Simulation summary

KBeBr2Cl (C2/m, no. 12) by r2SCAN+rVV10 -> volume per atom 27.6 A^3/atom
calcium tin chloride (Ca2SnCl6) (P-31m, no. 162) by r2SCAN+rVV10 -> volume per atom 28.1 A^3/atom
yttrium iridium beryllium silicide (YIr3BeSi) (P-6m2, no. 187) by r²SCAN -> volume per atom 15.3 A^3/atom
sodium nickel germanide (Na3NiGe3) (Cmcm, no. 63) by r2SCAN+rVV10 -> volume per atom 22.0 A^3/atom
europium copper chloride (EuCuCl4) (Fddd, no. 70) by r2SCAN+rVV10 -> volume per atom 24.6 A^3/atom
Sr-Hg-In compound SrHgIn (P63/mmc, no. 194) by r²SCAN -> volume per atom 29.1 A^3/atom
CsBi5Te8 (C2/m) by r2SCAN+rVV10 -> volume per atom 38.0 A^3/atom
LiAgSn2Te3 (R3m) by r²SCAN -> volume per atom 28.9 A^3/atom
KOH (Cmc21, no. 36) by r²SCAN -> volume per atom 13.6 A^3/atom; vs expt.: KOH (P21/c): volume = 14.04 Å³/atom (diffraction)
Hf-Bi compound HfBi (P4/nmm, no. 129) by PBEsol -> volume per atom 24.7 A^3/atom
Pd-Ag-Be compound PdAgBe4 (F-43m, no. 216) by PBEsol -> volume per atom 10.2 A^3/atom
barium actinium gold silicide (Ba2AcAu3Si3) (P3m1, no. 156) by r2SCAN+rVV10 -> volume per atom 26.2 A^3/atom
rubidium aluminum silicide (RbAlSi) (P4/nmm, no. 129) by r²SCAN -> volume per atom 27.1 A^3/atom
sodium mercury phosphide (NaHgP) (P63/mmc, no. 194) by r²SCAN -> volume per atom 23.0 A^3/atom
beryllium thorium nitride (BeThN2) (I-42d, no. 122) by r2SCAN+rVV10 -> volume per atom 11.9 A^3/atom
lithium manganese zirconium iodide (Li2MnZr2I12) (P-31m, no. 162) by r2SCAN+rVV10 -> volume per atom 35.7 A^3/atom
manganese bromide (MnBr2) (Pnnm, no. 58) by r2SCAN+U+rVV10 -> volume per atom 26.4 A^3/atom
stannite-type Cu2CoSiS4 by r²SCAN -> volume per atom 17.6 A^3/atom; vs expt.: volume = 17.87 Å³/atom (diffraction)
LiBO2 (Pnma, no. 62) by r²SCAN -> volume per atom 9.6 A^3/atom; vs expt.: LiBO2 (P21/c): volume = 9.26 Å³/atom (diffraction)
LuOCl (R-3m) by rev-vdW-DF2 -> volume per atom 18.4 A^3/atom
CaBr2O4 (Fddd, no. 70) by r²SCAN -> volume per atom 15.6 A^3/atom
holmium beryllium silicide (HoBeSi) (P63/mmc, no. 194) by r²SCAN -> volume per atom 17.2 A^3/atom
PbLaSbO6 (P312) by r²SCAN -> volume per atom 14.9 A^3/atom
Li-Ba-Sn compound LiBaSn3 (I-4m2, no. 119) by r²SCAN -> volume per atom 30.1 A^3/atom
rubidium indium oxide (RbInO2) (I-42d, no. 122) by r²SCAN -> volume per atom 19.2 A^3/atom
thorium boride (ThB2) (P6/mmm, no. 191) by PBEsol -> volume per atom 13.2 A^3/atom
SrRu2P2 (I4/mmm) by r²SCAN -> volume per atom 18.4 A^3/atom
TeBr2Cl2 (I-42m, no. 121) by r2SCAN+rVV10 -> volume per atom 32.8 A^3/atom
lithium strontium nitride (LiSrN) (P42/mmc, no. 131) by optB86b-vdW -> volume per atom 17.9 A^3/atom
barium tantalum copper arsenide (Ba3TaCuAs4) (Pnma, no. 62) by HSE06 -> volume per atom 31.2 A^3/atom
lanthanum ruthenium carbide (LaRuC2) (Cmcm, no. 63) by r²SCAN -> volume per atom 14.3 A^3/atom
cesium yttrium selenide (CsY4Se5) (R-3m, no. 166), ISPIN = 1 by r2SCAN+rVV10 -> volume per atom 26.7 A^3/atom